Calculated properties

Zn2SSe (space group P-4m2) by Stillinger-Weber (force field) → elastic tensor component C44 46.00 GPa, νH 0.316, longitudinal sound velocity vl (polycrystalline) 5.295 km/s, isotropic aggregate VS 2.746 km/s, Debye temperature from elastic wave velocities 329.2 K
Fe2Co2Pd3Ni (space group P2/m), +0.8% biaxial strain in the (001) plane by EAM (force field) → elastic strain energy 1.499 meV atom⁻¹, mean in-plane stress σ∥ (positive = tensile) 2.311 GPa
ordered Hf0.5Ti0.5S2 (space group Pc) by PBEsol → hole effective mass (harmonic mean over directions) 0.312 mₑ
ZrSn3S8 (space group R-3m), +2.4% axial strain in the [0001] direction by PBEsol → cell length a 7.298 Å, c-axis lattice parameter 18.32 Å, crystallographic density Dx 4.148 g/cm^3, mean nearest-neighbour (NN) spacing 2.573 Å, minimum first-shell distance around Zr 2.589 Å, largest Zr–ligand distance in the first coordination shell 2.589 Å
SrCuCrF6 (space group P-31c) by r²SCAN → maximum site-projected spin moment 2.910 Bohr magnetons
SnSi5C6 (space group P3m1), ε_biax = -2.4% in the (0001) plane by PBEsol → cell volume per atom 10.8 A^3/atom
Sr2SnZrS2O4 (space group I4/m) by LDA → calculated electronic band gap 2.77 eV
Sn2Si2SO7 (space group Cm) by r²SCAN (remark: doubtful) → hole effective mass (harmonic mean over directions) 1.117 mₑ
Na2TaNbS6 (space group R3) by r²SCAN → crystallographic density Dx 3.950 g/cm^3, mean nearest-neighbour (NN) spacing 2.389 Å, cell length a 6.649 Å, c-axis lattice parameter 16.87 Å, S-site bond length averaged over the 2 nearest neighbours 2.481 Å
rhombohedral Bi (space group R-3m) by PBEsol → cell volume per atom 34.4 A^3/atom [lab value: volume 35.38 Å³/atom (diffraction)]
SnGeSb4Te8, freestanding sheet by PBE → cell length a 4.308 Å, unit cell dimension b 7.470 Å, mean nearest-neighbour (NN) spacing 2.998 Å, height difference Δz between the highest and lowest atoms 11.34 Å
ordered Sn0.5Si0.5O2 (space group F-43m) by AM05 → cell volume per atom 23.0 A^3/atom
Hf2SnGeO8 (space group Immm), at 7.5 GPa by MACE-MPA-0 (machine-learned potential) (remark: without LO-TO splitting) → highest phonon wavenumber at q = 0 (without LO–TO splitting) 795 cm⁻¹
Sn2ZnO3 (space group P4/nmm), at 1 GPa by LDA → cell volume per atom 16.2 A^3/atom
ordered In1.5Ga0.5O3 (space group R32), ε_biax = +1.5% in the (10-10) plane by PBEsol → elastic strain energy 3.933 meV atom⁻¹, mean in-plane stress σ∥ (positive = tensile) 3.755 GPa
SiGe3 (space group P-6m2), +2% uniaxial strain along [1-100] by GFN1-xTB (tight binding) → elastic strain energy 2.793 meV atom⁻¹, axial stress under uniaxial loading (tensile positive) 1.878 GPa